Calculations on wurtzite gallium phosphide (-0.75% biaxial strain parallel to (0001)) with PET-OMAD-S (machine-learned potential) yield an E(ε) − E(0) of 1.297 meV/atom and a mean in-plane normal stress in the tension-positive convention of -1.405 GPa. With GGA-PBE, we obtain for YGaN₂ in P4̄m2, #115 (+1.5% axial strain along [001] at fixed cross-section) an electron band mass of 0.21 m_e. Calculations on ZnGeO₂ in P4mm, #99 with PBE0@PBE yield a calculated minimum vertical band gap of 3.631 eV. With WC, we obtain for Co₃Au₃Sn₂ in Amm2, #38 an electronic density of states near the Fermi level (within about 0.2 eV) of 1.168 states/eV per atom, a spin polarization near the Fermi level of -62.56 % and a max. atomic spin moment m_s of 1.539 μB. In the lab, PtSe2 (1T, P-3m1) shows a band gap of 0.62 eV (film, bilayer, scanning tunneling spectroscopy). Calculations on 1T-PtSe2 in P-3m1 (+2.4% biaxial strain in the (0001) plane) with vdW-DF-C09 yield a calculated energy gap of 0.00 eV. With DFT-LDA, we obtain for Cs₂CoAsI in Ima2, #46 an electronic density of states near the Fermi level (within about 0.2 eV) of 0.736 states/eV per atom. Calculations on PbCd₂SSe₂ in P3̄m1, #164 ((0001) biaxial strain, ε_∥ = +3.6%, ε_⊥ = 0) with PET-MAD-S 1.6 (machine-learned potential) yield a lowest zone-center optical phonon frequency (negative if imaginary) of -63.88 1/cm. Calculations on Hf₂ZrTiO₈ in P2, #3 (ε_[001] = +0.8%, uniaxial) with GGA-PBEsol yield a volume per atom of 13.4 Å³ per atom. Measurements on MoSSe (P3m1) find an optical gap of 1.68 eV (film, 1 layer, photoluminescence). With GGA-PBEsol, we obtain for MoSSe in P3m1, #156 a calculated energy gap of 0.58 eV. With r2SCAN meta-GGA, we obtain for LiBGeO₄ in I4̄, #82 an electron band mass of 0.58 m_e. With GFN1-xTB (tight binding), we obtain for LiHgC₁₂ in P6/mmm, #191 (remark: doubtful: it relaxed to a cell whose proportions differ from the given one's by over 8%) a volume per atom of 12.4 Å³ per atom. With MS2, we obtain for SnSiGe₂O₈ in P1̄, #2 (+1% biaxial strain parallel to (001)) a calculated minimum vertical band gap of 2.092 eV. With GW (G0W0 from PBE), we obtain for TlAlSe₂ in I4/mcm, #140 a calculated energy gap of 0.96 eV. Calculations on a sheet of CaAl2S4 with GGA-PBEsol yield a mean in-plane stiffness (2D Young's modulus) of 95.47 N/m. With GGA-PBE, we obtain for SnHg3Hf4O12 in Im-3 (remark: doubtful: it includes the strain energy of another functional's geometry) an E_form of -2.22 eV per atom. Calculations on Ag₆InSn in P4/mmm, #123 (+2% biaxial strain parallel to (100)) with DFT-LDA yield a calculated energy gap of 0.00 eV. With DFT-LDA, we obtain for Cd₄HgZnS₆ in Cm, #8 (at 2 gigapascals) an electron band mass of 0.08 m_e. Calculations on SnSi₄C₅ in I4̄m2, #119 with PET-MAD-S 1.6 (machine-learned potential) yield a lowest zone-center optical phonon frequency (negative if imaginary) of 141.5 1/cm. With r2SCAN meta-GGA, we obtain for SnReTe₄ in P3m1, #156 an electronic density of states near the Fermi level (within about 0.2 eV) of 0.774 states/eV per atom. With PET-MAD-S 1.6 (machine-learned potential), we obtain for CaGa₂ in P6/mmm, #191 (relaxed from P3̄m1) (remark: doubtful: it relaxed to a cell whose proportions differ from the given one's by over 8%) an energy relative to the R3̄m phase of -174.6 meV/atom. With SevenNet-l3i5 (machine-learned potential), we obtain for ScInO₃ in I4/mcm, #140 an E_form of -1.96 eV per atom. With MACE-MPA-0 (machine-learned potential), we obtain for Pb₂ZrTiO₆ (PZT 50/50) in R3m, #160 a volume per atom of 14.1 Å³ per atom. With GGA-PBEsol, we obtain for KRbAu₂O₄ in Amm2, #38 a volume per atom of 20.5 Å³ per atom. Calculations on Rb₂FeSe₂O₆ in R3̄m, #166 with PBE+U yield an E_form of -1.66 eV per atom.